Computed values

- InGa4Al3N8 in P3m1, No. 156, neutral vacancy on the N sublattice (site 8 of 8), 48-atom simulation cell: DFT (PBEsol) calculated widest gap in the density of states around E_F 1.294 eV, calculated energy separation between the highest filled and lowest empty states 0.000 eV
- Ga2AlAs3 in P3m1, No. 156: DFT-LDA calculated widest gap in the density of states around E_F 0.616 eV, calculated energy separation between the highest filled and lowest empty states 0.616 eV
- mercury pyroantimonate in Fd-3m, No. 227: r²SCAN0 calculated widest gap in the density of states around E_F 2.526 eV, calculated energy separation between the highest filled and lowest empty states 2.526 eV
- double perovskite strontium aluminum tantalate in Fm-3m, No. 225, In replacing Sr, doped with 25% indium: DFT (PBEsol) (remark: doubtful) calculated widest gap in the density of states around E_F 1.211 eV
- MgCu2SnTe4 in I-42m, No. 121, Nb replacing Sn, 1 of 4 replaced: hybrid DFT (HSE06) calculated widest gap in the density of states around E_F 0.797 eV, calculated energy separation between the highest filled and lowest empty states 0.797 eV, net μ_spin per cell 1 μB, highest spin moment of any atom 0.850 μB
- Rb2K2HgP2 in R-3m, No. 166, Al replacing Hg, 1 of 4 replaced: r²SCAN+rVV10 calculated widest gap in the density of states around E_F 0.792 eV, calculated energy separation between the highest filled and lowest empty states 0.000 eV
- Al4CO4 in Cmc21, P substituting for C, 1 in 6: DFT-LDA calculated widest gap in the density of states around E_F 3.660 eV, calculated energy separation between the highest filled and lowest empty states 0.000 eV
- AgZn2GaO4 in I-42m, No. 121, Co replacing Ag, 1 of 4 replaced: hybrid DFT (HSE06) (remark: doubtful: the moment doesn't fit the electron count, so bands are partly filled on this k-mesh) calculated widest gap in the density of states around E_F 1.316 eV, calculated energy separation between the highest filled and lowest empty states 0.000 eV, net μ_spin per cell 2.75 μB, highest spin moment of any atom 2.692 μB
- Li2B2S5 in Cmcm, No. 63: DD-RSH-CAM calculated widest gap in the density of states around E_F 4.524 eV, calculated energy separation between the highest filled and lowest empty states 4.524 eV
- Ge7S3Se4 in Cm, No. 8, neutral vacancy on the S sublattice (site 1 of 3), 42-atom simulation cell: HISS calculated widest gap in the density of states around E_F 0.343 eV, calculated energy separation between the highest filled and lowest empty states 0.343 eV
- tetradymite-type Bi2Te2Se in R-3m, No. 166, Cl replacing Te, 1 of 14 replaced: HSE06+D3(BJ) calculated widest gap in the density of states around E_F 0.683 eV, calculated energy separation between the highest filled and lowest empty states 0.000 eV [experimental value: undoped Bi2Te2Se (kawazulite, rhombohedral tetradymite-type, R-3m): band gap = 0.3 eV (single crystal, 295 K, infrared reflectance with Kramers-Kronig analysis)]
- YAgSn2Se4 in P2/m, No. 10: DFT (PBEsol) calculated widest gap in the density of states around E_F 0.277 eV, calculated energy separation between the highest filled and lowest empty states 0.277 eV
- In2GaP2As in Cm, No. 8, Sb replacing P (site 2 of 4), 1 of 12 replaced: RS-DDH calculated widest gap in the density of states around E_F 0.888 eV, calculated energy separation between the highest filled and lowest empty states 0.888 eV
- β-B3Si, Ni replacing Si (site 1 of 2), 1 of 8 replaced: hybrid DFT (HSE06) calculated widest gap in the density of states around E_F 0.986 eV, calculated energy separation between the highest filled and lowest empty states 0.986 eV, net μ_spin per cell 2 μB, highest spin moment of any atom 1.067 μB [experimental value: undoped B3Si (Imma): band gap = 2.0 eV (diffuse reflectance)]
- chalcopyrite copper gallium telluride, Mn replacing Cu, 1 of 8 replaced: hybrid DFT (HSE06) (remark: doubtful: the moment doesn't fit the electron count, so bands are partly filled on this k-mesh) calculated widest gap in the density of states around E_F 1.133 eV, calculated energy separation between the highest filled and lowest empty states 0.000 eV, net μ_spin per cell 4.5 μB, highest spin moment of any atom 4.525 μB [experimental value: undoped CuGaTe2 (I-42d): band gap = 1.2 eV]
- Mg3Cd3Zn2O8 in Amm2, No. 38, neutral antisite Zn on the Mg sublattice (site 3 of 3), 32-atom simulation cell: LMBJ calculated widest gap in the density of states around E_F 2.325 eV, calculated energy separation between the highest filled and lowest empty states 2.325 eV